Computed values

B2 AgZn
functional: PET-OMAD-S (machine-learned potential)
Voigt–Reuss–Hill shear modulus: 25.01 GPa
Young's modulus (Voigt–Reuss–Hill average): 69.60 GPa
elastic constant C11: 113.2 GPa
elastic constant C12: 103.9 GPa
elastic constant C44: 62.71 GPa
Poisson's ratio (Hill): 0.392
lab value: C11 = 101.9 GPa (ultrasonic pulse-echo data of Matsuo 1980), C44 = 54.8 GPa (ultrasonic pulse-echo data of Matsuo 1980)

NaSbTe2 (R-3m, No. 166), +1.2% [0001] uniaxial strain
functional: PBE+D3(BJ)
conduction-band effective mass: 0.13 m_e

ordered Ga0.5Al0.5Bi (R3m, No. 160), constrained to the GaAlSb2 lattice
functional: PBEsol
Voigt–Reuss–Hill shear modulus: 22.31 GPa
Young's modulus (Voigt–Reuss–Hill average): 60.11 GPa
elastic constant C11: 100.6 GPa
elastic constant C12: 51.24 GPa
elastic constant C13: 44.97 GPa
elastic constant C33: 106.2 GPa

HgMnSbO4 (P4322)
functional: r2SCAN
net magnetic moment μ: 0.66 μB per atom

Mn2SnSi (P-6m2)
functional: PBEsol
net magnetic moment μ: 0.91 μB per atom

Ti2Si2MoC5 (R3m, No. 160)
functional: LDA
N(E) within ~0.2 eV of EF: 0.370 states/eV per atom

FeMn2 (P-3m1, No. 164)
functional: PW91
remark: doubtful
N(E) within ~0.2 eV of EF: 1.792 states/eV per atom
average electron speed at the Fermi level: 2.816 10⁵ m/s

W2MoN3 (P-6m2, No. 187)
functional: SevenNet-l3i5 (machine-learned potential)
Voigt–Reuss–Hill shear modulus: 98.71 GPa
Young's modulus (Voigt–Reuss–Hill average): 272.4 GPa
elastic constant C11: 521.1 GPa
elastic constant C12: 300.4 GPa
elastic constant C13: 282.6 GPa
elastic constant C33: 625.5 GPa

VMoO5 (I4mm, No. 107)
functional: PBEsol
N(E) within ~0.2 eV of EF: 0.301 states/eV per atom

BiAsN2F2, 2D sheet
functional: PBEsol
calculated smallest direct gap: 2.400 eV

ordered CsTa0.5Nb0.5O3 (P4/mmm, No. 123)
functional: PBEsol
elastic constant C33: 368.6 GPa
elastic constant C44: 115.4 GPa
Poisson's ratio (Hill): 0.229
longitudinal wave velocity of the polycrystalline aggregate: 6.773 km/s
aggregate shear-wave velocity VS: 4.013 km/s
Debye temperature from elastic constants: 552.2 K

HfTe2 (P-3m1, No. 164), biaxially strained by +2% in the (0001) plane, cell otherwise fixed
functional: rev-vdW-DF2
N(E) within ~0.2 eV of EF: 0.178 states/eV per atom
average electron speed at the Fermi level: 3.467 10⁵ m/s
strain energy: 7.423 meV per atom
avg. in-plane stress (+ = tension): 1.863 GPa